First-principles data

LC-ωPBE predicts that a Cd substitutional on Cu in CuAlSe2 (copper aluminum diselenide) (P4_2/m) (1-in-8 replacement) (remark: doubtful) has a computed widest gap near the Fermi level of 5.480 eV. In experiments on undoped CuAlSe2 (I-42d), the band gap is 2.61 eV (diffuse reflectance).
HSE06 predicts that the (100) surface of Mg3Hf2TaN6 (C2/m) (6.6 Å film) (remark: doubtful: it includes the strain energy of another functional's geometry) has a surface energy of 1.3 J/m².
GGA-PBEsol predicts that Fe3CrSb4 (P-3m1) has a density of states within about 0.4 eV of the Fermi level of 0.962 states/eV per atom, a spin polarisation near the Fermi level of -17.10 % and a largest spin moment on one atom of 2.580 μB.
r²SCAN gives a (100)-oriented ordered Ga0.8Al0.2Sb surface (I-4m2) (4.3 Å slab) an ionization potential of 5.1 eV.
r²SCAN+rVV10 predicts that Sc3Ru2Cu (P4/mmm) has a formation energy of -0.5 eV per atom.
HSE06 gives the neutral Y vacancy in ordered YTa0.5Nb0.5Si (P-4m2) (supercell size: 24 atoms) a density of states within about 0.4 eV of the Fermi level of 0.464 states/eV per atom.
r²SCAN gives FeMnTi2 (P4/mmm) (remark: doubtful) a longitudinal speed of sound in a polycrystal of 4.543 km/s, a transverse speed of sound in a polycrystal of 3.317 km/s and an elastic Debye temperature of 450.1 K.
r²SCAN predicts that a slab cut parallel to the (001) plane of Al4CoY2Ge2 (~10 Å thick, indexed on the ordered crystal's axes, outermost Y replaced by Sc) has a density of states within about 0.2 eV of the Fermi level of 0.568 states/eV per atom.
GGA-PBEsol predicts that the (010) surface plane of CdTe (cadmium telluride) (Pbca) (18.4 Å slab) has an electron affinity of 4.1 eV. Experiment gives CdTe (F-43m) an electron affinity of 4.28 eV.
HISS predicts that a (11-20)-oriented MnKSbI6 surface (P312) (3.8 Å slab) (remark: doubtful: a label or description may not fit the structure that was computed) has a computed band gap of 2.5 eV.
HSE06 predicts that the (010) surface of Cd2Zn3S5 (Cm) (7.8 Å film) has a surface energy of 0.4 J/m².
GGA-PBEsol gives Sr2BaO3 (Immm) a bulk modulus of 87 GPa.
PBEsol+DMFT gives a neutral Ga vacancy in Mn2Ga2S5 (P-3m1) (36-atom cell) (remark: not the ground state) a largest lasting moment of a d shell in the paramagnet of 4.718 μB and a largest instantaneous moment of a d shell of 4.749 μB.
r²SCAN+SOC gives a Lu substitutional on Sc (6-fold site) in Al2InSc5 (I4/mcm) (1-in-20 replacement) a density of states within about 0.4 eV of the Fermi level of 0.925 states/eV per atom.
HSE06 gives the (001) surface plane of CuTa2O6 (copper(II) tantalate) (P-1) (11.9 Å slab) (remark: not the ground state) a largest spin moment on one atom of 0.781 μB.
HSE06 gives the neutral Pt vacancy in PtRhMo2 (Pmm2) (supercell size: 32 atoms) a density of states within about 0.4 eV of the Fermi level of 0.553 states/eV per atom.
r²SCAN+SOC gives Zn7Ir3 (C2/m) (remark: doubtful: it includes the strain energy of another functional's geometry) a formation energy of -0.2 eV per atom.
r²SCAN+D3(BJ)-ATM gives a neutral H interstitial in In5AgCa2 (I4/mmm) (32-atom host supercell, chemical potentials taken from the elemental phases) (remark: doubtful: a reported test of magnetic order or of stability may not show what is said of it) a formation energy of 0.1 eV.
PET-MAD-S 1.6 (machine-learned potential) predicts that a neutral Al vacancy (4-fold site) in BaMgAl2Si (Imm2) (25-atom cell, from the pure elements) has a formation energy of 1.2 eV.
AM05 gives an O substitutional on N in BeCa2N2 (I4/mmm) (1-in-10 replacement) (remark: doubtful) a net spin moment of the cell of 0.259 μB and a largest spin moment on one atom of 0.005 μB.
r²SCAN gives a (100)-oriented IrTiSr surface (P4/nmm) (4.3 Å slab) a work function of 2.6 eV.
GGA-PBEsol predicts that a (11-20)-oriented LaCsSTe surface (R3m) (8.9 Å slab) has an ionization potential of 4.1 eV.
r²SCAN+D3(BJ)-ATM gives a Si substitutional on Ga in Ga2InMg9 (P4/mmm) (1-in-8 replacement) a density of states within about 0.4 eV of the Fermi level of 0.368 states/eV per atom.
r²SCAN+rVV10 gives a Co substitutional on Cu (site 2 of 3) in Cu3Ag3P2S8 (P1) (1-in-6 replacement) (remark: doubtful: it includes the strain energy of another functional's geometry) a substitution energy of 0.4 eV.
GGA-PBEsol gives Zr2FeIn (P4/mmm) a formation energy of -0.3 eV per atom.
HSE06 gives a neutral Ir-on-Zr antisite defect in Ga5IrZr3 (P31m) (supercell size: 27 atoms) a density of states within about 0.4 eV of the Fermi level of 0.319 states/eV per atom.
r²SCAN gives the neutral Sb vacancy (next to 3 Al and 1 Ga) in ordered Ga0.2Al0.8Sb (I-4) (30-atom host supercell, chemical potentials taken from the elemental phases) (remark: doubtful: it includes the strain energy of another functional's geometry) a formation energy of 3.9 eV.
rVV10 gives a two-dimensional structure of diindium pentatelluride(II) (1-layer-thick film) a mean electron effective mass of 0.43 electron masses.
GGA-PBEsol predicts that a Ni substitutional on Pd (12-fold site) in AlPd5Y (P4/mmm) (1-in-20 replacement) has a density of states within about 0.4 eV of the Fermi level of 0.570 states/eV per atom.
HSE06 predicts that a Co substitutional on Si in Bi4Si3O12 (bismuth orthosilicate) (I-43d) (1-in-6 replacement) has a computed gap between filled and empty levels of 2.197 eV, a net spin moment of the cell of 5 μB and a largest spin moment on one atom of 3.200 μB.
GGA-PBEsol predicts that LiF2H (R-3m) has a computed widest gap near the Fermi level of 8.097 eV and a computed gap between filled and empty levels of 8.097 eV.
HSE06 predicts that a Sb substitutional on Te (site 1 of 3) in ordered Mg0.5Cd0.5S0.5Te0.5 (P3m1) (1-in-12 replacement) (remark: doubtful: a missing or small moment may come from starting with too little spin, or none) has a computed widest gap near the Fermi level of 0.683 eV, a computed gap between filled and empty levels of 0.000 eV, a net spin moment of the cell of 0.000 μB and a largest spin moment on one atom of 0.000 μB.